Ca2PdCuAl4 (space group Amm2); r²SCAN; calculated bandgap: 0.0 eV
CsBiF4 (space group P4/mmm); DD-PBE0; calculated bandgap: 6.3 eV
In2GaAl2As5 (space group R3m), with the lattice vectors of In2GaAl2P5; HISS; calculated bandgap: 1.7 eV
HgAl2Se2Te2 (space group C2); HSE06; calculated bandgap: 1.9 eV
MnCoP4 (space group P2/m), on the lattice of MnRuP4; HSE06; calculated bandgap: 0.0 eV
Ca3LaFe4C4 (space group I4mm), -0.5% biaxial strain in the (100) plane; GGA-PBEsol; calculated bandgap: 0.0 eV
Ru2AuAl3 (space group P4/mmm), with the lattice vectors of Ru2CuAl3; r²SCAN; calculated bandgap: 0.0 eV
AlB4N5 (space group R3m), -0.5% biaxial strain in the (0001) plane; HSE06; calculated bandgap: 4.1 eV
CaMg2S3 (space group Immm); evGW0@r2SCAN; calculated bandgap: 5.0 eV
POF (space group Pna21); HSE06+D3(BJ); calculated bandgap: 4.9 eV
chalcopyrite silver aluminium selenide, +2% [001] uniaxial strain, lateral dimensions fixed; HLE16; calculated bandgap: 2.4 eV; vs lab value: unstrained AgAlSe2 (I-42d): band gap = 2.55 eV
Ag2BiAsO6 (space group C2), +2.4% [100] uniaxial strain, lateral dimensions fixed; LDA; calculated bandgap: 0.0 eV
yttrium monosilicide (space group P2_1/m); r²SCAN; calculated bandgap: 0.0 eV; vs lab value: YSi (Cmcm): band gap = 0 eV (metallic, no gap)
ZrTa3Al2 (space group Fmm2), with the lattice vectors of ZrTa3Ga2; HSE06; calculated bandgap: 0.0 eV
YCdInO4 (space group R3m), with the lattice vectors of ScCdInO4; vdW-DF3-opt1; calculated bandgap: 1.2 eV
Ga4SnAs2Se (space group I-42m); r2SCAN0; calculated bandgap: 1.8 eV
BaAgIBr2 (space group C2/m); HSE06; calculated bandgap: 3.8 eV
LaTlOSe2 (space group Aem2); PBE0; calculated bandgap: 2.2 eV
Na2YBiSe4 (space group P2/m); DD-PBE0; calculated bandgap: 2.4 eV
Li4NCl (space group R-3m), +1% (0001) biaxial strain, out-of-plane dimension fixed; GGA-PBEsol; calculated bandgap: 1.8 eV
Sr2PtZn (space group R3m); HSEsol; calculated bandgap: 0.0 eV
Ag3Ge (space group Pm-3m); HSE12s; calculated bandgap: 0.0 eV
delafossite AgAlO2 (space group R-3m), -1.6% biaxial strain in the (0001) plane; OFR2; calculated bandgap: 1.5 eV; vs lab value: unstrained AgAlO2 (3-layer polytype, R-3m): band gap = 3.2 eV (powder, diffuse reflectance)
Li2CaO2 (space group P-3m1); HSE06; calculated bandgap: 6.3 eV